Simulation summary

## Sr2MgH6 in #225
r2SCANh results
calculated direct gap Eg^dir: 3.06 eV
mass per unit volume: 3.03 g/cm^3

## wolframite-type NiMoO4
PBEsol+DMFT at 600 K, paramagnetic results
largest unscreened (instantaneous) local moment along one axis within DMFT: 1.88 μ_B
largest long-lived local moment along one axis in paramagnetic DMFT: 1.8 μ_B
calculated energy gap of the paramagnetic state from dynamical mean-field theory: 2.4 eV
expt.: band gap = 1.7 eV (polycrystal, 295 K, optical reflectance edge)